Calculated properties

According to HSE06, ZrTiSi2 [Amm2] has a transverse speed of sound in a polycrystal of 4.397 km/s and an elastic Debye temperature of 574.9 K. According to HSE06, CaPbScIn [F-43m] has a computed band gap of 0.00 eV. According to SG4, KYTe2 [P-3m1] has a mean electron mass of 0.52 electron masses. According to r2SCAN, RbTlPdF3Br [Pm] (-1% isotropic strain within the (001) plane) has a lowest optical phonon at the zone centre (negative if imaginary) of 30.42 cm⁻¹, a mean electronic relative permittivity of 3.233 and a long-wavelength refractive index (mean over directions) of 1.798. At the HSE06 level, Ga2Al2As3Sb [Fmm2] shows a volume of 24.4 Å³ per atom. According to r²SCAN+D3(BJ), W2Ti2S7Se [P3m1] (remark: without LO-TO splitting) has a top optical phonon of 427 cm⁻¹. According to LDA, NiSnO2 [P6_3/mmc] (remark: not the ground state; doubtful) has a volume of 12.1 Å³ per atom. Experiment gives Mg2GeO4 (Fd-3m) a highest zone-centre phonon of 777 cm⁻¹ (powder, Raman). According to vdW-DF2, Mg2GeO4 [Fd-3m] (remark: without LO-TO splitting) has a top optical phonon of 680 cm⁻¹. According to HSE06, MgScCu [I4mm] has an elastic Debye temperature of 389.4 K. According to PBEsol, AgScS2 [P3m1] (remark: without LO-TO splitting) has a top optical phonon of 355 cm⁻¹. According to PBEsol, Fe3Co4Ge [P4/mmm] (under 8 GPa pressure) has a lowest optical phonon at the zone centre (negative if imaginary) of 132.4 cm⁻¹. At the PET-OMAD-S (machine-learned potential) level, Ba2RhVO6 [Fm-3m] (remark: without LO-TO splitting) shows a top optical phonon of 698 cm⁻¹. According to LDA, CsSnH2Br [Cm] (remark: without LO-TO splitting) has a top optical phonon of 1512 cm⁻¹. At the LDA (VWN) level, B20 PtAl [P213] (+1.5% shear strain between [110] and [001]) shows a density of states within about 0.2 eV of the Fermi level of 0.209 states/eV per atom. At the PBEsol level, PdInO2 [R-3m] shows a lowest optical phonon at the zone centre (negative if imaginary) of 122.2 cm⁻¹. According to BEEF-vdW, YCuPdIn [F-43m] (cell parameters taken from YPtPdIn) has a density of states within about 0.2 eV of the Fermi level of 0.626 states/eV per atom and a mean Fermi velocity of 5.475 10⁵ m/s. According to r²SCAN+SOC, Mo4ZnC2P [P-6m2] (cell parameters taken from Nb4ZnC2P) has a density of states within about 0.2 eV of the Fermi level of 0.497 states/eV per atom. At the r²SCAN+SOC level, VPd2Pt [P4/mmm] (-1.6% isotropic strain within the (100) plane) shows a density of states within about 0.2 eV of the Fermi level of 0.872 states/eV per atom, a largest spin moment on one atom of 1.627 μB and a largest orbital moment on one atom, in size of 0.070 μB. According to r2SCAN, K2HfCl4Br2 [I4/m] (remark: without LO-TO splitting) has a top optical phonon of 314 cm⁻¹. In the lab, unstrained PdCoO2 (R-3m) shows a plasma energy of 4.09 eV (single crystal, in the basal plane, Drude fit to the optical conductivity). At the r2SCAN level, delafossite PdCoO2 [R-3m] (+1% uniaxial strain along [0001]) shows a density of states within about 0.2 eV of the Fermi level of 0.128 states/eV per atom, a Drude plasma energy (mean over directions) of 3.699 eV, a Drude plasma energy (in the basal plane) of 4.527 eV, a resistivity times mean free path, ρλ (mean over directions) of 23.32 10⁻¹⁶ Ω m², a resistivity times mean free path, ρλ (in the basal plane) of 15.57 10⁻¹⁶ Ω m² and an energy relative to the unstrained cell of 1.602 meV/atom. At the RPA@r²SCAN level, TiPdNiSi [F-43m] shows an energy of formation of -0.53 eV per atom. At the GFN1-xTB (tight binding) level, Al4GaNPAs3 [Cm] shows a lowest optical phonon at the zone centre (negative if imaginary) of 53.72 cm⁻¹. At the optB86b-vdW level, BiSbTe3 [C2/m] (remark: doubtful: it includes the strain energy of another functional's geometry) shows an energy of formation of -0.17 eV per atom. At the HSE06 level, AgSnSb [F-43m] ([001] axis strained uniaxially by +1.5%) shows a computed band gap of 0.00 eV.